## cubic FeNi₂O₄ (space group Fd-3m)
PBE results
remark: doubtful
electronic DOS in a window of about ±0.4 eV centered on the Fermi energy: 0.810 states/eV per atom

## monoclinic Ge₃Si₂C₇ (space group Cm), under biaxial strain of -1.2% in the (100) plane
r²SCAN results
electronic DOS in a window of about ±0.4 eV centered on the Fermi energy: 0.152 states/eV per atom

## trigonal LiPdGaF₆ (space group P-31c), under biaxial strain of +2% in the (0001) plane
LDA results
electronic DOS in a window of about ±0.4 eV centered on the Fermi energy: 0.557 states/eV per atom

## GaAlB2N4 (space group P3m1)
LDA results
electronic DOS in a window of about ±0.4 eV centered on the Fermi energy: 0.271 states/eV per atom

## trigonal Sr₃Nb₂TiO₉ (space group P-3m1), +1.5% axial strain in the [0001] direction
PBEsol results
electronic DOS in a window of about ±0.4 eV centered on the Fermi energy: 0.218 states/eV per atom
strain energy: 1.677 meV/atom
uniaxial normal stress (compression negative): 3.015 GPa

## hexagonal Sn₃C₂Ge (space group P6₃mc), under biaxial strain of -0.75% in the (0001) plane
r²SCAN results
electronic DOS in a window of about ±0.4 eV centered on the Fermi energy: 0.194 states/eV per atom
strain energy: 1.461 meV/atom
average in-plane stress (tensile positive): -1.484 GPa

## TiZrMo4N6 (space group P3m1)
WC results
electronic DOS in a window of about ±0.4 eV centered on the Fermi energy: 0.410 states/eV per atom

## tetragonal Mn₂Sb
rVV10 results
electronic DOS in a window of about ±0.4 eV centered on the Fermi energy: 0.856 states/eV per atom
largest local spin magnetic moment μ_spin: 3.236 Bohr magnetons
experiment: ordered moment = 3.87 μB (Cu2Sb type, for Mn, M(II) site)

## monoclinic W₂Mo₂SeTe₇ (space group Pm)
rVV10 results
electronic DOS in a window of about ±0.4 eV centered on the Fermi energy: 0.316 states/eV per atom

## orthorhombic VCoSi (space group Amm2)
PBEsol results
electronic DOS in a window of about ±0.4 eV centered on the Fermi energy: 0.988 states/eV per atom

## orthorhombic CeNO₄ (space group Cmcm), -1.5% axial strain in the [100] direction
PBE results
remark: doubtful
electronic DOS in a window of about ±0.4 eV centered on the Fermi energy: 0.761 states/eV per atom
DOS spin polarization near EF: 83.24 %

## tetragonal CdSn₂O₃ (space group P4/nmm)
LDA results
electronic DOS in a window of about ±0.4 eV centered on the Fermi energy: 0.205 states/eV per atom

## HfGeTi2Se8 (space group Pmm2)
r2SCAN+rVV10 results
electronic DOS in a window of about ±0.4 eV centered on the Fermi energy: 0.219 states/eV per atom

## tetragonal Ta₃WMo₄N₄ (space group P4mm), under biaxial strain of +1.5% in the (001) plane
PBE results
electronic DOS in a window of about ±0.4 eV centered on the Fermi energy: 0.333 states/eV per atom

## trigonal YBiTe₂ (space group P3m1), +1.8% shear deformation between [1-100] and [0001]
PBE+D3(BJ) results
remark: doubtful
electronic DOS in a window of about ±0.4 eV centered on the Fermi energy: 0.492 states/eV per atom

## monoclinic PtNiGe (space group Pm)
PBE results
electronic DOS in a window of about ±0.4 eV centered on the Fermi energy: 0.296 states/eV per atom

## hexagonal MgRh₆P₄ (space group P-6m2), under biaxial strain of -1% in the (0001) plane
LDA results
electronic DOS in a window of about ±0.4 eV centered on the Fermi energy: 0.447 states/eV per atom

## rhombohedral CoNi₃Si₈ (space group R-3m), +2% axial strain in the [100] direction
LDA results
electronic DOS in a window of about ±0.4 eV centered on the Fermi energy: 0.216 states/eV per atom
strain energy: 2.602 meV/atom
uniaxial normal stress (compression negative): 3.612 GPa

## Li2NbBiO6 (space group R3), R3 order with 40% unlike pairs
PBEsol results
remark: doubtful
electronic DOS in a window of about ±0.4 eV centered on the Fermi energy: 0.267 states/eV per atom

## fct PtFe, at a pressure of 6 GPa
PBEsol results
electronic DOS in a window of about ±0.4 eV centered on the Fermi energy: 1.139 states/eV per atom
largest local spin magnetic moment μ_spin: 2.852 Bohr magnetons
experiment: PtFe (P4/mmm): ordered moment = 2.8 μB (for Fe, by neutron diffraction, on a bulk sample)

## tetragonal Ba₂FeNbO₆ (space group P4/mmm), P4/mmm-type order, 33% pairs of dissimilar atoms
PBEsol results
electronic DOS in a window of about ±0.4 eV centered on the Fermi energy: 0.208 states/eV per atom
DOS spin polarization near EF: -40.20 %
largest local spin magnetic moment μ_spin: 3.227 Bohr magnetons

## hexagonal MoFeCo₂P₂ (space group P-62m), +3% axial strain in the [0001] direction
r²SCAN results
electronic DOS in a window of about ±0.4 eV centered on the Fermi energy: 0.575 states/eV per atom
DOS spin polarization near EF: -30.34 %
largest local spin magnetic moment μ_spin: 2.613 Bohr magnetons

## Pt8Bi2Te (space group P4/mmm), at 4.5 GPa
PBEsol results
electronic DOS in a window of about ±0.4 eV centered on the Fermi energy: 0.417 states/eV per atom

## hexagonal W₃ReSe₈ (space group P-6m2), at a pressure of 3 GPa
r²SCAN results
remark: doubtful: the average over energy may be far from the value at the Fermi level itself, and can even change the other way
electronic DOS in a window of about ±0.4 eV centered on the Fermi energy: 0.232 states/eV per atom

## orthorhombic Ti₃VO₈ (space group Cmmm), under biaxial strain of +1.2% in the (001) plane
PBEsol results
remark: doubtful
electronic DOS in a window of about ±0.4 eV centered on the Fermi energy: 0.291 states/eV per atom
DOS spin polarization near EF: 82.70 %

## monoclinic Co₃NiSi₈ (space group C2/m), under biaxial strain of +1.6% in the (100) plane
optB88-vdW results
electronic DOS in a window of about ±0.4 eV centered on the Fermi energy: 0.298 states/eV per atom

## ZrTi2N3 (space group C2/m), +1.2% biaxial strain in the (010) plane
LDA results
electronic DOS in a window of about ±0.4 eV centered on the Fermi energy: 0.405 states/eV per atom

## orthorhombic TaNb₇N₈ (space group Fmm2), -2% axial strain in the [001] direction
PBEsol results
remark: doubtful: the average over energy may be far from the value at the Fermi level itself, and can even change the other way
electronic DOS in a window of about ±0.4 eV centered on the Fermi energy: 0.115 states/eV per atom

## orthorhombic GaB₅N₄As₂ (space group Amm2)
PBE+D3(BJ) results
electronic DOS in a window of about ±0.4 eV centered on the Fermi energy: 0.086 states/eV per atom

## HfZr2SiS8 (space group Pmm2), on the lattice of HfZr2TiS8
SCAN results
electronic DOS in a window of about ±0.4 eV centered on the Fermi energy: 0.307 states/eV per atom

## tetragonal CdSnS₂ (space group I4/mcm)
WC results
electronic DOS in a window of about ±0.4 eV centered on the Fermi energy: 0.340 states/eV per atom

## Ti3Hf3Al2C4 (space group P-3m1)
PBEsol results
electronic DOS in a window of about ±0.4 eV centered on the Fermi energy: 0.287 states/eV per atom